{"formula": "NaHoF4", "sg": "P3", "xc": "HSE06", "E_form [eV per atom]": -3.87, "expt.": "NaHoF4 (alloy, P-6): formation enthalpy -2308 kJ/mol (298 K, oxide melt solution calorimetry)"}
{"formula": "Be3SiB2", "sg": "P-4m2, No. 115", "xc": "r2SCAN", "E_form [eV per atom]": -0.04}
{"formula": "Sn", "sg": "P4_32_12, No. 96", "xc": "PBE", "E_form [eV per atom]": 0.06, "expt.": "Sn (gray, Fd-3m): formation enthalpy -2.1 kJ/mol (298 K, relative to white Sn)"}
{"formula": "K2AuOI", "sg": "Imma", "xc": "PBE", "E_form [eV per atom]": -0.97}
{"formula": "In2IrO6", "sg": "P42/mnm", "xc": "r2SCAN", "E_form [eV per atom]": -1.28}
{"formula": "Sr2NiF7", "sg": "C2/m", "xc": "r2SCAN+U", "E_form [eV per atom]": -3.29}
{"formula": "Sc2S3", "sg": "Immm, No. 71", "xc": "r2SCAN+rVV10", "E_form [eV per atom]": -2.20, "expt.": "Sc2S3 (Fddd): formation enthalpy -1171.5 kJ/mol (298 K)"}
{"formula": "Pb3IF5", "sg": "Amm2, No. 38", "xc": "optB86b-vdW", "E_form [eV per atom]": -2.14}
{"formula": "Co2EuAs2", "sg": "I4/mmm, No. 139", "xc": "PBE", "E_form [eV per atom]": -0.67}
{"formula": "Hf2Ho3B10", "sg": "P6/mmm, No. 191", "xc": "PBE", "E_form [eV per atom]": -0.77}
{"formula": "BeRuGdB3", "sg": "Cmmm, No. 65", "xc": "r2SCAN", "E_form [eV per atom]": -0.48}
{"formula": "CoZnSe2", "sg": "P-4m2, No. 115", "xc": "r2SCAN", "E_form [eV per atom]": -0.57}
{"formula": "VF2", "sg": "P-31m, No. 162", "xc": "r2SCAN+U", "E_form [eV per atom]": -2.98}
{"formula": "Mn3Hf2LiP3", "sg": "Amm2, No. 38", "xc": "PBEsol", "E_form [eV per atom]": -0.85}
{"formula": "Ni2KTe2", "sg": "I4/mmm, No. 139", "xc": "r2SCAN", "E_form [eV per atom]": -0.47}
{"formula": "LaCO", "sg": "C2/m, No. 12", "xc": "vdW-DF3-opt2", "E_form [eV per atom]": -2.04, "expt.": "formation enthalpy -1339 kJ/mol for La2O2C2 (CO equilibrium pressure over La2O3 + C)"}
{"formula": "Ni3Fe2Y", "sg": "Cmmm, No. 65", "xc": "r2SCAN", "E_form [eV per atom]": -0.21}
{"formula": "BiY2O3Br3", "sg": "P4/nmm, No. 129", "xc": "r2SCAN+rVV10", "E_form [eV per atom]": -2.61}
{"formula": "Sn2Mn4La", "sg": "P4_2/mnm, No. 136", "xc": "r2SCAN", "E_form [eV per atom]": -0.32}
{"formula": "LiB6", "sg": "F-43m, No. 216", "xc": "PBE", "E_form [eV per atom]": -0.04}
{"formula": "Ga2Os3Fe3", "sg": "P-4m2, No. 115", "xc": "r2SCAN", "E_form [eV per atom]": 0.03}
{"formula": "Mn3Ni2O8", "sg": "P6_3mc, No. 186", "xc": "r2SCAN+U", "E_form [eV per atom]": -1.64}
{"formula": "Al2Ir", "sg": "Fm-3m, No. 225", "xc": "PBE", "E_form [eV per atom]": -0.70}
{"formula": "V2CP MAX phase", "xc": "PBE", "E_form [eV per atom]": -0.71}
{"formula": "Cu2S", "sg": "P4_32_12, No. 96", "xc": "r2SCAN+rVV10", "E_form [eV per atom]": -0.20, "expt.": "Cu2S (chalcocite, P21/c): formation enthalpy -79.5 kJ/mol, or -0.275 eV/atom (298.15 K)"}
{"formula": "Fe2Sr2NaO6", "sg": "I4/mmm, No. 139", "xc": "r2SCAN", "E_form [eV per atom]": -2.20}
{"formula": "B9O", "sg": "Cmcm, No. 63", "xc": "r2SCAN", "E_form [eV per atom]": -0.51}
{"formula": "TiCs2S4", "sg": "C2/c, No. 15", "xc": "r2SCAN+rVV10", "E_form [eV per atom]": -1.43}
{"formula": "Mn2FeTiO6", "sg": "P1", "xc": "r2SCAN+U", "E_form [eV per atom]": -2.31}
{"formula": "RuMnBaAs2", "sg": "P4/nmm, No. 129", "xc": "r2SCAN", "E_form [eV per atom]": -0.90}
{"formula": "MoTlCs2F6", "sg": "Fm-3m, No. 225", "xc": "r2SCAN+U", "E_form [eV per atom]": -2.78}
{"formula": "LaTiO2N", "sg": "I212121", "xc": "HSE06", "E_form [eV per atom]": -2.84}